First-principles data

orthorhombic Y<sub>2</sub>BaO<sub>4</sub> (Pnma, #62), (100)-oriented surface by r2SCAN → surface energy γ 0.97 J m-2
In2AlN3 (Cmc21), interstitial Cl by r2SCAN (remark: with the framework broken) → Cl binding energy (one added atom) -4.33 eV
triclinic Al<sub>2</sub>Sr<sub>3</sub>O<sub>6</sub> (P1, #1) by r2SCAN → E<sub>form</sub> -3.19 eV per atom; vs measured: Al2Sr3O6 (Pa-3): formation enthalpy = -844.79 kcal/mol (298 K)
WIn3Al8Sb12 (P1) by r2SCAN+rVV10 → max. atomic moment 1.73 μB, volume magnetization μ<sub>0M</sub> 0.00 T, energy gain of the FM state over the most stable alternative spin configuration -6 meV per magnetic atom
La6Fe9Al5 (I4/mcm) by r2SCAN (remark: the magnetic order is undecided) → magnetic moment 1.09 μB per atom
Ti4MoC4 (I4/m), dilute Zn solute by r2SCAN → Zn solution enthalpy 1.72 eV, heat of solution of zinc at its solubility limit 1.82 eV, Zn solute misfit volume ΔV 1.1 Å³
CdZnTe2 (I-42d) by r2SCAN+rVV10 → hydrogenic donor binding energy 12.9 meV, orbit radius of a donor electron in the hydrogenic model 53.1 Å, static relative permittivity ε<sub>r</sub> screening a point charge 10.5
orthorhombic GaZrHf<sub>2</sub>N (Cmcm, #63), (001)-oriented surface by r2SCAN → surface energy γ 2.12 J m-2
tetragonal PdNi<sub>15</sub>Mn<sub>4</sub> (P4/mmm, #123), (115)-oriented surface by r2SCAN → r²SCAN adsorption energy of H -0.70 eV, CO adsorption energy (r2SCAN) -2.049 eV, E<sub>ads</sub>(H) − E<sub>ads</sub>(CO) (r²SCAN) 1.35 eV
orthorhombic Nb<sub>2</sub>C (Pnma, #62), (212)-oriented surface by r2SCAN+rVV10 → electron work function 3.75 eV
cubic Al<sub>2</sub>RhLi (Fm-3m, #225) by r2SCAN+rVV10 → bulk modulus B 132 GPa
triclinic HfPa<sub>4</sub>Sr<sub>7</sub>F<sub>44</sub> (P1, #1) by r2SCAN → mass density 4.78 g/cm3, E<sub>compound</sub> − E<sub>competing</sub> phases 43 meV/atom, crystal binding energy relative to isolated atoms 5.16 eV per atom
tetragonal CuPN<sub>2</sub> (I-42d, #122) by r2SCAN → mass density 5.33 g/cm3, E<sub>compound</sub> − E<sub>competing</sub> phases 11 meV/atom, crystal binding energy relative to isolated atoms 4.48 eV per atom
orthorhombic GaMn<sub>3</sub>V<sub>2</sub> (Cmmm, #65) by r2SCAN → volume per atom 13.7 Å³/atom
hexagonal Ni<sub>5</sub>Ge<sub>3</sub> (P-62m, #189) by r2SCAN → E<sub>form</sub> -0.23 eV per atom
orthorhombic AlMnTh (Imma, #74) by r2SCAN → mass density 8.33 g/cm3, E<sub>compound</sub> − E<sub>competing</sub> phases -18 meV/atom, crystal binding energy relative to isolated atoms 4.55 eV per atom, N(E<sub>F</sub>) 0.87 per eV per atom
tetragonal Pd<sub>7</sub>MnP<sub>2</sub> (I4/mmm, #139) by r2SCAN → bulk modulus B 167 GPa
orthorhombic Pd<sub>4</sub>GeSb (Pnma, #62), (013)-oriented surface by RPBE → electron work function 4.40 eV
Sr3AlO4F (I4/mcm), (101) surface by r2SCAN → surface energy γ 0.90 J m-2
MgMnO(PO4) (Cc), (010) surface by r2SCAN+U (remark: with the NH3 split) → adsorption energy of NH<sub>3</sub> at a cation site -1.53 eV
fcc Mg, spin-unpolarized by r2SCAN → volume per atom 22.7 Å³/atom; vs measured: Mg (P63/mmc): volume = 23.79 Å³/atom (diffraction)
monoclinic Sc<sub>2</sub>O<sub>5</sub>Te (P2<sub>1</sub>/c, #14) by HSE06 → calculated min. direct gap 5.08 eV, calculated band gap with SOC 4.92 eV
Ba8Sr2Au3WO16 (P-4m2) by r2SCAN (remark: the magnetic order is undecided) → magnetic moment 0.03 μB per atom
half-Heusler NbCoSb (F-43m) by r2SCAN → volume per atom 17.5 Å³/atom